DFT results

crystal & space group & system & expt. & functional & result \\
\hline
InAlN$_2$ & I4$_1$/amd, No. 141 & - & Al0.5In0.5N (alloy, wurtzite, P63mc): optical gap = 2.56 eV (film, sputtered on sapphire, degenerate n-type 10^20-10^21 cm-3, Burstein-Moss shifted) & HSE06@PBE & calculated E$_g$ (direct) 2.934 eV \\
Ga7P5As2 & R3m & +1.5% biaxial strain in the (10-10) plane & - & revPBE+D3 & E(ε) − E(0) 4.787 meV atom⁻¹; average in-plane stress (tensile positive) 2.272 GPa \\
GaPO$_4$ & I-4, No. 82 & - & GaPO4 (P3121): band gap = 7.1 eV & HSE06@PBE & calculated energy gap 6.80 eV \\
β-GaAlO$_3$ & - & [001], [010] shear strain component = +4.5% & - & DFT (PBEsol) & hole effective mass (harmonic mean over directions) 4.016 m₀ \\
MgAgAs-type LuAuSn & - & at 3 gigapascals & LuAuSn (F-43m) at ambient pressure: volume = 23.58 Å³/atom (diffraction) & r2SCAN meta-GGA & cell volume per atom 23.3 Å³/atom \\
BeCd3O4 & Cm & - & - & DFT (PBE) & cell volume per atom 14.0 Å³/atom \\
SiGe$_3$ & P-4m2, No. 115 & -1% (001) biaxial strain & - & GFN1-xTB (tight binding) & cell volume per atom 23.5 Å³/atom \\
defect chalcopyrite CdAl$_2$Te$_4$ & - & uniaxial strain ε = +1% along [100] & - & DFT (PBE) & E(ε) − E(0) 0.285 meV atom⁻¹; σ (uniaxial, tension positive) 0.277 GPa \\
B2 TiZn & - & - & a = 3.146 Å (B2 (CsCl type)) & DFT (PBEsol) & mass per unit volume 6.322 g/cm^3; average nearest-neighbor distance 2.683 Å; unit-cell edge length a 3.098 Å; Ti-site bond length averaged over the 8 nearest neighbours 2.683 Å \\
double perovskite Cs2AgSbCl6 & Fm-3m & - & volume = 30.32 Å³/atom (213 K, diffraction) & SevenNet-0 (machine-learned potential) & cell volume per atom 32.0 Å³/atom \\
hcp Cu & - & - & Cu (fcc, Fm-3m): shear modulus = 45 GPa, Young's modulus = 130 GPa, Poisson's ratio = 0.35 (293 K) & DFT (PBE) & average DOS within approximately ±0.2 eV of the Fermi level 0.332 states/eV per atom; mean magnitude of the group velocity on the Fermi surface 9.613 10⁵ m/s; polycrystalline shear modulus in the Voigt-Reuss-Hill approximation 49.55 GPa; polycrystalline Young's modulus (Hill) 132.8 GPa; total energy with respect to the I4/mmm structure -30.17 meV atom⁻¹; Poisson's ratio (Hill) 0.340 \\
Cu2InAlO4 & P2/m & - & - & PBE+U & calculated energy gap 1.24 eV \\
TaW$_2$MoS$_8$ & P-6m2, No. 187 & -0.5% (0001) biaxial strain & - & PBE+D3(BJ) & unit-cell edge length a 3.174 Å; unit-cell parameter c 24.12 Å; mass per unit volume 7.110 g/cm^3; average nearest-neighbor distance 2.417 Å; minimum first-shell distance around W 2.411 Å; longest W–neighbour distance in the first coordination sphere 2.411 Å \\
monoclinic Cr$_3$Se$_4$ & - & - & - & MACE-MPA-0 (machine-learned potential) & cell volume per atom 20.2 Å³/atom \\
3C-SiC & F-43m & - & - & DFT (PBEsol) & total energy with respect to the P63mc structure (form 1) 1.39 meV atom⁻¹ \\
hexagonal BaTiS3 & P63/mmc & +1% uniaxial strain along [1-100] & unstrained BaTiS3 (P63/mmc): volume = 22.92 Å³/atom (diffraction) & SevenNet-0+D3(BJ) (machine-learned potential) & cell volume per atom 22.4 Å³/atom \\
TiFeI6 & R3 & - & - & B3LYP & magnetic moment 0.50 Bohr magnetons per atom \\
Zn$_2$SeTe & R3m, No. 160 & -2% (0001) biaxial strain & - & DFT (PBE) & strain perpendicular to the (0001) plane 1.216 % \\
InGaPSb & P3m1, No. 156 & +2.4% (0001) biaxial strain & - & DFT (PBEsol) & cell volume per atom 27.9 Å³/atom \\
BaHfCCl & R3m, No. 160 & - & - & PW91 & average DOS within approximately ±0.2 eV of the Fermi level 0.365 states/eV per atom; mean magnitude of the group velocity on the Fermi surface 4.938 10⁵ m/s \\
CaGaGeH & P3m1, No. 156 & ε$_{biax}$ = +2% in the (0001) plane, all other strains zero & - & DFT (PBE) & softest optical mode frequency at q = 0 (negative if unstable) 122.7 cm-1 \\
Ga$_6$AsSb$_5$ & Cm, No. 8 & - & - & r2SCAN meta-GGA & cell volume per atom 27.8 Å³/atom \\
Si5C3 & Pm & at 3 GPa & - & r2SCAN meta-GGA & average DOS within approximately ±0.2 eV of the Fermi level 0.222 states/eV per atom \\
Sb4SeTe5 & Cm & at 8 GPa & - & PBE+D3(BJ) & cell volume per atom 25.7 Å³/atom \\